Simulation summary

## inverse spinel magnesium indium oxide in Imma
HSE06 results
computed least direct gap: 2.97 eV

## Mg₂ScCr₃S₈ in R3̄m
HSE06 results
computed least direct gap: 2.89 eV

## MgV₂O₅ in Cmcm
r²SCAN+U+rVV10 results
computed least direct gap: 2.27 eV

## Y2Ge2O7 in P21/m
HSE06 results
computed least direct gap: 5.75 eV
computed band gap with spin-orbit coupling: 5.62 eV

## Zr₃Ni₃Sb₄ in I4̄3d
HSE06 results
computed least direct gap: 0.90 eV
density: 8.40 g/cm³
energy above competing phases: -12 meV/atom

## MgGaF5 in P-1
r²SCAN0 results
computed least direct gap: 9.51 eV
density: 3.81 g/cm³
energy above competing phases: 67 meV/atom

## MgHg₂O₃ in Cmc2₁
r²SCANh results
computed least direct gap: 0.63 eV
density: 8.59 g/cm³
energy above competing phases: 158 meV/atom

## CsAlS₂ in C2/c
HSE06 results
computed least direct gap: 4.68 eV
computed band gap with spin-orbit coupling: 4.67 eV

## RbTlSiS₃ in C2/m
HSE06 results
computed least direct gap: 3.50 eV

## Cu₂ZnGeSe₂S₂ in Pmn2₁
HSE06 results
computed least direct gap: 1.45 eV
observed: Cu2ZnGeSe2S2 (alloy, I-4): band gap 1.69 eV (film, external quantum efficiency edge)

## olivine MnFeSiO₄
r²SCAN+U results
computed least direct gap: 2.54 eV

## MgNb2O6 in Pbcn
PBE0 results
computed least direct gap: 6.07 eV
density: 5.00 g/cm³
observed: optical gap 4.2 eV (single crystal, 15 K, optical absorption edge), density 5.04 g/cm³ (columbite)

## LiBi₄Nb₃O₁₄ in C2/c
HSE06 results
computed least direct gap: 3.96 eV
observed: band gap 3.0 eV (UV-visible spectra)

## silver thioarsenate in Pmn2₁
HSE06+D3 results
computed least direct gap: 1.73 eV
density: 5.03 g/cm³
energy above competing phases: -8 meV/atom

## Li₁₁TiP₅ in Cm
HSE06 results
computed least direct gap: 1.58 eV

## Li₇TaO₆ in R3
HSE06 results
computed least direct gap: 6.35 eV
computed band gap with spin-orbit coupling: 6.08 eV